Computed values

Q: What does GGA-PBE give for V$_2$Te$_3$ in R-3 ((0001) in-plane biaxial strain of -2%)?
A: The volume is 24.6 Å³ per atom.

Task: estimate the PET-OMat-S (machine-learned potential) result for CuO in P42/mmc (+2% uniaxial strain along [100], other dimensions held).
Answer: energy relative to the unstrained cell 2.821 meV/atom and uniaxial stress, positive in tension 3.923 GPa

Experiment gives SbSI (Pnma) a volume of 29.73 Å³/atom (diffraction).
Q: What does MACE-MPA-0+D3(BJ) (machine-learned potential) give for SbSI (antimony sulfide iodide) in Pnma?
A: The volume is 29.8 Å³ per atom.

Q: What does PET-OMAD-S (machine-learned potential) give for Ga3PNSb in P3m1 (remark: without LO-TO splitting)?
A: The highest zone-center phonon is 543 cm⁻¹.

Task: estimate the vdW-DF2 result for In in Im-3m (at 1 GPa).
Answer: density of states within about 0.4 eV of the Fermi level 0.566 states/eV per atom and enthalpy relative to the Pm-3m structure -52.93 meV/atom

Q: What does MACE-MPA-0 (machine-learned potential) give for TiLiO$_3$ in P4mm (remark: without LO-TO splitting)?
A: The highest zone-center phonon is 582 cm⁻¹.

Q: What does GGA-PBE give for SnPb$_5$Se$_6$ in P2/m ((010) in-plane biaxial strain of +1.6%, no out-of-plane cell relaxation)?
A: The energy relative to the unstrained cell is 5.222 meV/atom and the mean in-plane stress, positive in tension is 1.676 GPa.

Task: estimate the GGA-PBEsol result for SnTiPb$_2$O$_6$ in P4/mmm.
Answer: formation energy -1.88 eV per atom

Measurements on Ge (Fd-3m) find a volume of 22.63 Å³/atom (diffraction).
Q: What does MACE-MPA-0 (machine-learned potential) give for simple cubic germanium?
A: The volume is 19.9 Å³ per atom.

Experiment gives TaSe2 (R3m) a density of 8.6 g/cm³ (3R) and a = 3.437 Å (3R).
Q: What does PBE+D3(BJ) give for 3R-tantalum diselenide?
A: The density is 8.831 g/cm³, the mean distance to the nearest neighbour is 2.595 Å, the lattice constant a is 3.425 Å, the lattice constant c is 18.82 Å and the mean distance from the Se site to its 3 nearest neighbours is 2.596 Å.

Q: What does r²SCAN give for AlMoTi in F-43m?
A: The formation energy is 0.58 eV per atom.

Task: estimate the WC result for Re$_2$Se$_3$Te in P3m1 (at the lattice parameters of W$_2$Se$_3$Te).
Answer: magnetic moment 0.04 μB per atom

Q: What does SevenNet-0 (machine-learned potential) give for Cu$_3$Co$_5$ in Fmm2 ((010) in-plane biaxial strain of -1%)?
A: The energy relative to the unstrained cell is 1.975 meV/atom and the mean in-plane stress, positive in tension is -2.827 GPa.

Task: estimate the PET-MAD-S 1.6 (machine-learned potential) result for SnNaP in P6$_3$mc (remark: without LO-TO splitting).
Answer: highest zone-center phonon 330 cm⁻¹

As measured, unstrained NiAl (Pm-3m) has a volume of 11.96 Å³/atom (diffraction).
Q: What does GGA-PBEsol give for B2 nickel monoaluminide in Pm-3m (-1% strain applied along the [110] axis)?
A: The volume is 11.7 Å³ per atom.

Task: estimate the r²SCAN result for cubic rubidium lead trichloride (under an applied pressure of 1 GPa).
Answer: electron effective mass 0.26 electron masses

Q: What does PET-OMat-S (machine-learned potential) give for GaInCu$_2$Se$_4$ in I-4 (applied [001]–[100] shear of +3%)?
A: The energy relative to the unstrained cell is 2.185 meV/atom and the shear stress is 0.988 GPa.

Task: estimate the GGA-PBE result for GaScN$_2$ in R-3m (-1.5% strain applied along the [0001] axis).
Answer: electron effective mass 0.51 electron masses

Task: estimate the TPSS result for Ti$_2$GeO in Cmmm.
Answer: density of states within about 0.2 eV of the Fermi level 0.350 states/eV per atom and mean Fermi velocity 3.483 10⁵ m/s

Experimentally, WSSe (P3m1) has an optical gap of 1.89 eV (film, 1 layer, 4 K, reflectance contrast and photoluminescence).
Q: What does GGA-PBEsol give for WSSe in Pm ((001) in-plane biaxial strain of -3.6%, no out-of-plane cell relaxation)?
A: The calculated band gap is 0.80 eV.

Task: estimate the GGA-PBEsol result for Sn$_3$Si$_5$ in P3m1.
Answer: density of states within about 0.2 eV of the Fermi level 0.081 states/eV per atom

Experiment gives Mo2N (I41/amd) a volume of 11.76 Å³/atom (diffraction).
Task: estimate the rev-vdW-DF2 result for Mo$_2$N (dimolybdenum nitride) in R-3m.
Answer: volume 12.1 Å³ per atom

Q: What does GGA-PBE give for Sc$_2$YTiO$_6$ in R32?
A: The volume is 12.5 Å³ per atom.

When ZnO (P63mc) is measured, the highest zone-centre phonon is 552 cm⁻¹ (the silent B1 mode, at 10 K, by inelastic neutron scattering, on a single crystal).
Task: estimate the PW91 result for ZnO (zinc(II) oxide) (-2% strain applied along the [1-100] axis) (remark: without LO-TO splitting).
Answer: highest zone-center phonon 550 cm⁻¹

Q: What does HSE give for iron pyrite (FeS$_2$)?
A: The calculated band gap is 1.85 eV.

Q: What does PET-MAD-S 1.6 (machine-learned potential) give for ZrSi3C4 in P3m1?
A: The formation energy is -0.19 eV per atom.

Q: What does MACE-MPA-0 (machine-learned potential) give for AlScYN$_3$ in P3m1?
A: The elastic constant C44 is 115.7 GPa, the Poisson's ratio (Hill average) is 0.247, the longitudinal speed of sound in a polycrystal is 8.394 km/s, the transverse speed of sound in a polycrystal is 4.866 km/s and the elastic Debye temperature is 712.3 K.

Task: estimate the GGA-PBE result for SnSiO$_4$ in C2.
Answer: lowest optical phonon at the zone centre (negative if imaginary) 39.61 cm⁻¹, mean electronic relative permittivity 2.696 and long-wavelength refractive index (mean over directions) 1.642

Q: What does CHGNet 0.3.0 (machine-learned potential) give for Al$_3$Ni$_2$Co in P4/mmm ((001) in-plane biaxial strain of +1%)?
A: The volume is 11.9 Å³ per atom.

Task: estimate the MACE-MPA-0 (machine-learned potential) result for Nb$_2$TaN$_3$ in P-6m2.
Answer: volume 10.9 Å³ per atom

Task: estimate the r2SCAN+D3(BJ) result for Sn3PtS6Se2 in Cm (at 3 GPa).
Answer: longest distance from Sn to its first shell of neighbours 2.669 Å and change in volume -7.389 %

Task: estimate the revPBE+D3(BJ) result for In2Al2P3As in Amm2.
Answer: calculated band gap 1.32 eV